Formula, Symmetry, Case, Method, Mean atomic volume [Å^3/atom], observed
SrCO3, C2/m, -, r2SCAN+D3(BJ), 13, SrCO3 (Pnma): volume = 12.95 Å³/atom (diffraction)
HgIrCu2, P4/mmm, -, r2SCAN meta-GGA, 14, -
SnHfSSe3, P3m1, at a pressure of 2 GPa, HSE06+D3, 23, -
In4NSbPAs, Cm, under uniaxial strain of +1.5% in the [010] direction, DFT (PBEsol), 25, -
RuHfTe, F-43m, -, DFT-LDA, 20, -
AlNaS2, I-4m2, -, r2SCAN meta-GGA, 20, -
ZrTiZn4, F-43m, -, HSE12s, 16, -
MoV2Te6, C2/m, under uniaxial strain of -1.5% in the [010] direction, rVV10, 26, -